Computed values

According to PET-OMat-S (machine-learned potential), monoclinic Rb2PbSnGeSe4 (Cm, No. 8) has a Hill shear modulus of 9.26 GPa, a VRH Young's modulus of 23.88 GPa, a highest phonon frequency at q = 0 for the cell used in the calculation of 213.8 cm⁻¹, an enthalpy of mixing ΔH_mix from the C2/m end members Rb2PbSn2Se4 and Rb2PbGe2Se4 of -2.112 meV atom⁻¹, a ν_VRH of 0.290 and a longitudinal sound velocity v_l (polycrystalline) of 2.504 km s⁻¹.

According to MACE-MPA-0 (machine-learned potential), rhombohedral Mn3Cr4Fe3CoSi5 (R3m, No. 160) has a Hill shear modulus of 93.73 GPa, a VRH Young's modulus of 238.2 GPa, an elastic stiffness coefficient c11 of 314.4 GPa, an elastic stiffness coefficient c12 of 109.8 GPa, an elastic stiffness coefficient c13 of 96.89 GPa and an elastic stiffness coefficient c33 of 324.1 GPa.

According to SevenNet-l3i5+D3(BJ) (machine-learned potential), CsRb3Pd2Se4 (Cm) has a Hill shear modulus of 12.23 GPa, a VRH Young's modulus of 32.21 GPa, a highest phonon frequency at q = 0 for the cell used in the calculation of 204.5 cm⁻¹, an enthalpy of mixing ΔH_mix from the Immm end members Rb2PdSe2 and Cs2PdSe2 of 4.354 meV atom⁻¹, a ν_VRH of 0.317 and a longitudinal sound velocity v_l (polycrystalline) of 2.986 km s⁻¹.

According to EAM (force field), orthorhombic TaTi5WCo5 (Imm2, No. 44) has a Hill shear modulus of 35.67 GPa, a VRH Young's modulus of 98.42 GPa, a highest phonon frequency at q = 0 for the cell used in the calculation of 284.3 cm⁻¹, an enthalpy of mixing ΔH_mix from the Immm end members Ti6WCo5 and Ta6WCo5 of -1.580 meV atom⁻¹, a ν_VRH of 0.379 and a longitudinal sound velocity v_l (polycrystalline) of 4.679 km s⁻¹.

According to PET-OMAD-S (machine-learned potential), tetragonal YZrAs (I4/mmm, No. 139) has a Hill shear modulus of 50.01 GPa, a VRH Young's modulus of 126.5 GPa, an elastic stiffness coefficient c11 of 133.6 GPa, an elastic stiffness coefficient c12 of 87.41 GPa, an elastic stiffness coefficient c13 of 49.48 GPa and an elastic stiffness coefficient c33 of 168.6 GPa.

At the PET-OMAD-S (machine-learned potential) level, orthorhombic Ag2CdGeSe3Te (Amm2, No. 38) shows a Hill shear modulus of 11.77 GPa, a VRH Young's modulus of 32.61 GPa, a highest phonon frequency at q = 0 for the cell used in the calculation of 256.2 cm⁻¹, a ν_VRH of 0.385, a longitudinal sound velocity v_l (polycrystalline) of 3.277 km s⁻¹ and a polycrystalline transverse sound velocity of 1.417 km s⁻¹.

At the PET-OMAD-S (machine-learned potential) level, tetragonal Ti3Pd4 (I4/mmm, No. 139) (remark: doubtful: the cell is unstable against strain in DFT) shows a Hill shear modulus of 50.07 GPa, a VRH Young's modulus of 135.8 GPa, an elastic stiffness coefficient c11 of 186.2 GPa, an elastic stiffness coefficient c12 of 161.1 GPa, an elastic stiffness coefficient c13 of 126.6 GPa and an elastic stiffness coefficient c33 of 216.6 GPa.

At the PET-OMAD-S (machine-learned potential) level, tetragonal W2S5O (I4/mmm, No. 139) shows a Hill shear modulus of 41.79 GPa, a VRH Young's modulus of 112.0 GPa, a highest phonon frequency at q = 0 for the cell used in the calculation of 701.3 cm⁻¹, a ν_VRH of 0.340, a longitudinal sound velocity v_l (polycrystalline) of 5.878 km s⁻¹ and a polycrystalline transverse sound velocity of 2.895 km s⁻¹.

At the PET-MAD-S 1.6 (machine-learned potential) level, CaAl2Se4 (I422) shows a Hill shear modulus of 19.92 GPa, a VRH Young's modulus of 51.30 GPa, an elastic stiffness coefficient c11 of 50.00 GPa, an elastic stiffness coefficient c12 of 36.78 GPa, an elastic stiffness coefficient c13 of 20.66 GPa and an elastic stiffness coefficient c33 of 117.0 GPa.

At the SevenNet-0 (machine-learned potential) level, orthorhombic Cd2Sn2As3P (Fmm2, No. 42) shows a Hill shear modulus of 14.28 GPa, a VRH Young's modulus of 38.89 GPa, a highest phonon frequency at q = 0 for the cell used in the calculation of 284.1 cm⁻¹, an enthalpy of mixing ΔH_mix from the P-4m2 end members CdSnAs2 and CdSnP2 of -2.728 meV atom⁻¹, a ν_VRH of 0.362 and a longitudinal sound velocity v_l (polycrystalline) of 3.549 km s⁻¹.

According to PET-MAD-S 1.6 (machine-learned potential), Pb4SSe3 (C2/m) has a Hill shear modulus of 23.18 GPa, a VRH Young's modulus of 60.17 GPa, a ν_VRH of 0.298, a longitudinal sound velocity v_l (polycrystalline) of 3.192 km s⁻¹, a polycrystalline transverse sound velocity of 1.713 km s⁻¹ and a Θ_D (elastic) of 185.7 K.

At the SevenNet-l3i5 (machine-learned potential) level, Fe13Si2 (C2/m) shows a Hill shear modulus of 58.64 GPa, a VRH Young's modulus of 157.7 GPa, a ν_VRH of 0.344, a longitudinal sound velocity v_l (polycrystalline) of 5.668 km s⁻¹, a polycrystalline transverse sound velocity of 2.762 km s⁻¹ and a Θ_D (elastic) of 412.1 K.

According to PBEsol, In5PAsSb3 (Imm2) has a Hill shear modulus of 22.75 GPa, a VRH Young's modulus of 59.05 GPa, a ν_VRH of 0.298, an empirical-model Hv of 3.436 GPa, a longitudinal sound velocity v_l (polycrystalline) of 3.776 km s⁻¹ and a polycrystalline transverse sound velocity of 2.027 km s⁻¹.

At the r2SCAN level, Al3B3As4Sb2 (P3m1) shows a Hill shear modulus of 54.85 GPa, a VRH Young's modulus of 135.0 GPa, an elastic stiffness coefficient c11 of 151.6 GPa, an elastic stiffness coefficient c12 of 43.93 GPa and an elastic stiffness coefficient c13 of 39.35 GPa.

At the PET-MAD-S 1.6 (machine-learned potential) level, tetragonal GaAl4P2As3 (I-4m2, No. 119) shows a Hill shear modulus of 43.02 GPa, a VRH Young's modulus of 107.5 GPa, an elastic stiffness coefficient c11 of 137.7 GPa, an elastic stiffness coefficient c12 of 24.72 GPa, an elastic stiffness coefficient c13 of 52.43 GPa and an elastic stiffness coefficient c33 of 110.7 GPa.

According to SevenNet-0 (machine-learned potential), orthorhombic Ca2MgTe3 (Immm, No. 71) has a Hill shear modulus of 20.79 GPa, a VRH Young's modulus of 53.34 GPa, a highest phonon frequency at q = 0 for the cell used in the calculation of 197.6 cm⁻¹, a ν_VRH of 0.283, a longitudinal sound velocity v_l (polycrystalline) of 3.969 km s⁻¹ and a polycrystalline transverse sound velocity of 2.184 km s⁻¹.

According to r2SCAN, cubic perovskite barium zirconium oxide has a Hill shear modulus of 100.5 GPa, a VRH Young's modulus of 250.3 GPa, an elastic stiffness coefficient c11 of 319.1 GPa, an elastic stiffness coefficient c12 of 85.55 GPa, an elastic stiffness coefficient c44 of 90.96 GPa and a ν_VRH of 0.245. In experiments on it, the shear modulus is 103 GPa, the Young's modulus is 240.5 GPa (polycrystal, 96% dense, 298 K) and the Poisson's ratio is 0.237 (polycrystal, 96% dense, 298 K).

At the PET-OMat-S (machine-learned potential) level, monoclinic LuScGe2 (Pm, No. 6) shows a Hill shear modulus of 53.65 GPa, a VRH Young's modulus of 133.0 GPa, an enthalpy of mixing ΔH_mix from the Cmcm end members ScGe and LuGe of 11.97 meV atom⁻¹, a ν_VRH of 0.239, a longitudinal sound velocity v_l (polycrystalline) of 4.596 km s⁻¹ and a polycrystalline transverse sound velocity of 2.690 km s⁻¹.

At the PET-OMAD-S (machine-learned potential) level, SrAu4ZnIn (I-4m2) shows a Hill shear modulus of 23.10 GPa, a VRH Young's modulus of 63.97 GPa, an elastic stiffness coefficient c11 of 127.5 GPa, an elastic stiffness coefficient c12 of 87.86 GPa, an elastic stiffness coefficient c13 of 60.70 GPa and an elastic stiffness coefficient c33 of 159.5 GPa.

At the PET-OMat-S (machine-learned potential) level, hexagonal BaNi2Ge (P63/mmc, No. 194) shows a Hill shear modulus of 27.09 GPa, a VRH Young's modulus of 71.22 GPa, an elastic stiffness coefficient c11 of 148.0 GPa, an elastic stiffness coefficient c12 of 69.66 GPa, an elastic stiffness coefficient c13 of 22.68 GPa and an elastic stiffness coefficient c33 of 87.80 GPa.

According to PET-MAD-S 1.6+D3(BJ) (machine-learned potential), monoclinic In2AlGa3N6 (Pm, No. 6) has a Hill shear modulus of 90.13 GPa, a VRH Young's modulus of 230.9 GPa, a highest phonon frequency at q = 0 for the cell used in the calculation of 747.1 cm⁻¹, an enthalpy of mixing ΔH_mix from the Pmn21 end members InGa2N3 and InAl2N3 of -2.814 meV atom⁻¹, a ν_VRH of 0.281 and an empirical-model Hv of 13.61 GPa.

At the PET-OMat-S (machine-learned potential) level, tetragonal TaAu2Cu (P4/mmm, No. 123) shows a Hill shear modulus of 46.14 GPa, a VRH Young's modulus of 125.9 GPa, an elastic stiffness coefficient c11 of 200.1 GPa, an elastic stiffness coefficient c12 of 124.7 GPa, an elastic stiffness coefficient c13 of 140.3 GPa and an elastic stiffness coefficient c33 of 176.0 GPa.

At the r2SCAN level, Mg2SeS (Fmm2) shows a Hill shear modulus of 9.03 GPa, a VRH Young's modulus of 25.20 GPa, an enthalpy of mixing ΔH_mix from the I-43m end members MgSe and MgS of 2.132 meV atom⁻¹, a ν_VRH of 0.396, a longitudinal sound velocity v_l (polycrystalline) of 4.907 km s⁻¹ and a polycrystalline transverse sound velocity of 2.037 km s⁻¹.

At the PBEsol level, In3GaSbAs3 (Pm) shows a Hill shear modulus of 20.59 GPa, a VRH Young's modulus of 49.45 GPa, a highest phonon frequency at q = 0 for the cell used in the calculation of 235.6 cm⁻¹, a ν_VRH of 0.201, an empirical-model Hv of 3.108 GPa and a longitudinal sound velocity v_l (polycrystalline) of 3.102 km s⁻¹.

At the PET-OMat-S (machine-learned potential) level, monoclinic Pd2PtAu7Ag (Cm, No. 8) shows a Hill shear modulus of 27.83 GPa, a VRH Young's modulus of 78.47 GPa, a highest phonon frequency at q = 0 for the cell used in the calculation of 155.9 cm⁻¹, an enthalpy of mixing ΔH_mix from the C2/m end members Pd2Au8Ag and Pd2Pt8Ag of 9.375 meV atom⁻¹, a ν_VRH of 0.410 and a longitudinal sound velocity v_l (polycrystalline) of 3.301 km s⁻¹.

According to MACE-MPA-0 (machine-learned potential), orthorhombic CuPSe (Pnma, No. 62) has a Hill shear modulus of 18.09 GPa, a VRH Young's modulus of 48.80 GPa, a ν_VRH of 0.348, a longitudinal sound velocity v_l (polycrystalline) of 3.994 km s⁻¹, a polycrystalline transverse sound velocity of 1.926 km s⁻¹ and a Θ_D (elastic) of 238.7 K.

At the PET-MAD-S 1.6 (machine-learned potential) level, Ta3W2Mo2 (P-1) shows a Hill shear modulus of 79.82 GPa, a VRH Young's modulus of 209.0 GPa, a ν_VRH of 0.309, a longitudinal sound velocity v_l (polycrystalline) of 4.292 km s⁻¹, a polycrystalline transverse sound velocity of 2.255 km s⁻¹ and a Θ_D (elastic) of 294.0 K.

At the PBEsol level, monoclinic Na2HgF4 (C2/m, No. 12) shows a Hill shear modulus of 14.75 GPa, a VRH Young's modulus of 39.85 GPa, a ν_VRH of 0.351, a longitudinal sound velocity v_l (polycrystalline) of 3.550 km s⁻¹ and a polycrystalline transverse sound velocity of 1.701 km s⁻¹.

At the PET-OMat-S+D3(BJ) (machine-learned potential) level, monoclinic Bi2Sb2STe5 (P2/m, No. 10) shows a Hill shear modulus of 18.05 GPa, a VRH Young's modulus of 46.92 GPa and a ν_VRH of 0.300.

According to optB88-vdW, tetragonal CdPbP2 (I-42d, No. 122) has a Hill shear modulus of 22.93 GPa, a VRH Young's modulus of 59.66 GPa, an elastic stiffness coefficient c11 of 69.09 GPa, an elastic stiffness coefficient c12 of 40.96 GPa, an elastic stiffness coefficient c13 of 40.16 GPa and an elastic stiffness coefficient c33 of 69.51 GPa.

According to PET-MAD-S 1.6 (machine-learned potential), orthorhombic Ti2Pt3 (Cmcm, No. 63) has a Hill shear modulus of 50.73 GPa, a VRH Young's modulus of 138.5 GPa, a ν_VRH of 0.365, a longitudinal sound velocity v_l (polycrystalline) of 4.067 km s⁻¹, a polycrystalline transverse sound velocity of 1.877 km s⁻¹ and a Θ_D (elastic) of 251.4 K.

At the r2SCAN level, Al3InN4 (Pm-3m) shows a Hill shear modulus of 177.4 GPa, a VRH Young's modulus of 429.1 GPa, an enthalpy of mixing ΔH_mix from the Fm-3m end members InN and AlN of 289.2 meV atom⁻¹, a ν_VRH of 0.209, a longitudinal sound velocity v_l (polycrystalline) of 9.410 km s⁻¹ and a polycrystalline transverse sound velocity of 5.705 km s⁻¹.